Simulation summary

We ran DFT-LDA on a 2D slab of tin disulfide (SnS2) (under an in-plane biaxial strain of +4.5%) and found that its theoretical Eg is 1.53 eV.
We ran GGA-PBE on ordered Zr0.5Ti0.5N in No. 123 (at 1.5 GPa) and found that its theoretical Eg is 0.00 eV.
When ordered NbAs0.5P0.5 in No. 44 (under biaxial strain of +2% in the (100) plane, other dimensions fixed) is calculated with PBE+SOC, the theoretical Eg is 0.00 eV.
When Zr3N2O3 in No. 36 (+2% biaxial strain parallel to (100)) is calculated with HSE06@PBE, the theoretical Eg is 4.30 eV.
When ordered Ga0.5Al0.5P0.5Sb0.5 in No. 25 is calculated with WC, the theoretical Eg is 0.22 eV.
We ran r²SCAN+D3(BJ)-ATM on lithium aluminum telluride (LiAlTe2) in No. 38 and found that its theoretical Eg is 0.00 eV.
We ran GGA-PBEsol on ordered Hf0.5Zr0.5N in No. 123 (+0.8% biaxial strain parallel to (001)) and found that its theoretical Eg is 0.00 eV.
We ran HSE06@PBE on Nb2PbLi2O7 in No. 139 and found that its theoretical Eg is 3.28 eV.
When SrSbP in No. 129 (+2.4% biaxial strain parallel to (001)) is calculated with PBE+D3, the theoretical Eg is 0.00 eV.
We ran GW (G0W0@PBEsol) on AlBN2 in P3m1 and found that its theoretical Eg is 5.44 eV.
We ran PW91 on magnesium oxide (MgO) in No. 225 and found that its theoretical Eg is 4.79 eV. Measurements on MgO (Fm-3m) find a band gap of 7.8 eV (direct).
We ran DFT-LDA on Al3BP2As2 in No. 25 and found that its theoretical Eg is 0.58 eV.
When zinc-blende InP in F-43m (+1% uniaxial strain along [111]) is calculated with PBE+D3(BJ), the theoretical Eg is 0.49 eV. Experimentally, unstrained InP (F-43m) has a band gap of 1.35 eV (300 K).
We ran HSE06@PBE on tin selenide (SnSe) in No. 63 (uniaxial strain ∥ [100]: -0.5%) and found that its theoretical Eg is 0.73 eV. As measured, unstrained SnSe (phase not stated) has a band gap of 0.9 eV (indirect, bulk).
When SnCdO2 in No. 99 (cell parameters taken from MgSnO2) is calculated with HSE06@PBE, the theoretical Eg is 1.09 eV.
When ordered GaTe0.375Se0.375S0.25 in No. 156 is calculated with HSE06@PBE, the theoretical Eg is 0.71 eV.
When γ-Si3N4 in Fd-3m (+1% biaxial strain in the (001) plane) is calculated with PBE0@PBE, the theoretical Eg is 5.22 eV. In the lab, unstrained Si3N4 (Fd-3m) shows a band gap of 5.05 eV.
We ran HSE06@PBE on chalcopyrite LiInTe2 in I-42d and found that its theoretical Eg is 2.03 eV. When it is measured, the band gap is 1.5 eV (tetragonal, direct).
When CaMg2Bi2 in P-3m1 (-3% uniaxial strain along [11-20]) is calculated with B3LYP, the theoretical Eg is 1.71 eV.
We ran DFT-LDA on TiPb3O6 in P4/mmm and found that its theoretical Eg is 0.81 eV.
We ran optB88-vdW on Mo2WVS8 in No. 187 and found that its theoretical Eg is 0.00 eV.
We ran DFT-LDA on rhombohedral lead zirconate in No. 160 and found that its theoretical Eg is 3.00 eV.
We ran HSE06@PBE on boron selenide (B2Se3) in No. 167 and found that its theoretical Eg is 1.77 eV.
We ran HSE06 hybrid DFT on lithium metathiogermanate (Li2GeS3) in No. 9 and found that its theoretical Eg is 3.47 eV.
We ran GGA-PBE on Hf2PbBaO6 in No. 123 (-2.4% biaxial strain parallel to (001)) and found that its theoretical Eg is 3.44 eV.
We ran HSE06@PBE on GeSi5C6 in No. 156 (-3% biaxial strain parallel to (0001)) and found that its theoretical Eg is 2.43 eV.
We ran GGA-PBEsol on Co2Ni2As3P in Pmm2 (at 5 GPa) and found that its theoretical Eg is 0.00 eV.
We ran HSE06 hybrid DFT on ordered Mg0.5Cd0.5S0.5Se0.5 in No. 25 and found that its theoretical Eg is 2.71 eV.
When ordered HfPtS3.5Se0.5 in No. 8 is calculated with GGA-PBE, the theoretical Eg is 0.60 eV.
We ran GGA-PBEsol on ordered AlP0.5As0.5 in No. 160 and found that its theoretical Eg is 1.25 eV.
We ran HSE06@PBE on wurtzite aluminum nitride in No. 186 and found that its theoretical Eg is 5.53 eV. In the lab, it shows a band gap of 6.1 eV (wurtzite, 0 K).
When SnHgAg2Se4 in No. 121 is calculated with GGA-PBEsol, the theoretical Eg is 0.00 eV.